First-principles data

## CdI2-type FeBr2, 2D sheet, 4L
LDA results
E_vac − EF: 5.56 eV

## CuZn(11-20) surface (R-3m), t_film = 3.9 Å
PBE+D3 results
E_vac − EF: 4.02 eV

## TaNb5P6(010) surface (Imm2), t_film = 5.0 Å
PBE results
E_vac − EF: 4.53 eV

## HfTiGe2Si2 (C2), (100) surface, 8.7 Å film
PBEsol results
E_vac − EF: 4.17 eV

## TiCrH(010) surface (Amm2), t_film = 4.8 Å
PW91 results
remark: doubtful
E_vac − EF: 3.54 eV

## beta-SbO2(100) surface (C2/c), t_film = 8.7 Å
LDA results
E_vac − EF: 7.22 eV

## fcc La(001) surface (Fm-3m), t_film = 20.4 Å
PBE results
E_vac − EF: 2.80 eV
measured: La (P63/mmc): work function = 3.5 eV (photoelectric measurement)

## Ta2O5, (010) film, about 13 Å thick, with Se for the outermost O
PBEsol results
E_vac − EF: 4.41 eV